Computed values

cubic EuO6SrTi2 [Fm-3m, cubic] / SCAN / volume: 12 Å³/atom
zinc-blende BP / DFT-PBEsol / volume: 12 Å³/atom; vs measured: volume 11.68 Å³/atom (diffraction)
monoclinic ordered Zr0.5Ti0.5WC2 [C2/m, monoclinic] / PET-OMAD-S (machine-learned potential) / volume: 11 Å³/atom
cubic Cl6Cs2InNa [Fm-3m, cubic] / PET-OMat-S (machine-learned potential) / volume: 31 Å³/atom
orthorhombic HfO4W [Cmmm, orthorhombic] / PET-OMAD-S (machine-learned potential) / volume: 12 Å³/atom
spinel Co2S4Zn / DFT-PBE / volume: 16 Å³/atom
β-TeO2 [Pbca] / PBE+D3(BJ) / volume: 15 Å³/atom; vs measured: volume 15.36 Å³/atom (diffraction)
w-BN [P63mc] / DFT-PBE / volume: 6 Å³/atom; vs measured: BN (F-43m): volume 5.91 Å³/atom (diffraction)
orthorhombic O6Sn2Ti [C222, orthorhombic] / DFT-PBE / volume: 22 Å³/atom
rhombohedral CGePb2 [R3m, rhombohedral] / DFT-PBE / volume: 26 Å³/atom
cubic ordered AlAs0.25P0.75 [P-43m, cubic] / DFT-PBEsol / volume: 21 Å³/atom
PTaC2 [R3m] / DFT-PBEsol / volume: 12 Å³/atom
trigonal Ga2Ge2Te5 [P-3m1, trigonal] / DFT (LDA) / volume: 26 Å³/atom
rhombohedral BrCa2N [R-3m, rhombohedral] / DFT-PBEsol / volume: 20 Å³/atom
CdTe / DFT-r2SCAN / volume: 35 Å³/atom; vs measured: volume 34.01 Å³/atom (diffraction)
fcc Ru / DFT-PBE / volume: 14 Å³/atom; vs measured: Ru (P63/mmc): volume 13.55 Å³/atom (diffraction)